Simulation summary

Co2SiO4 (Fd-3m), at 8 GPa by PET-OMat-S (machine-learned potential) => volume 9.5 Å³/atom; vs experimental value: Co2SiO4 (Pnma) at ambient pressure: volume = 10.51 Å³/atom (55 K, diffraction)
VLi$_{2}$NaF$_{6}$ (P2$_{1}$/c, monoclinic) by PBE+U => volume 11.7 Å³/atom
ZnCdSSe (P3m1, trigonal) by r2SCAN+rVV10 => volume 23.7 Å³/atom
MgPbSSe (Pmm2, orthorhombic) by r²SCAN => volume 30.4 Å³/atom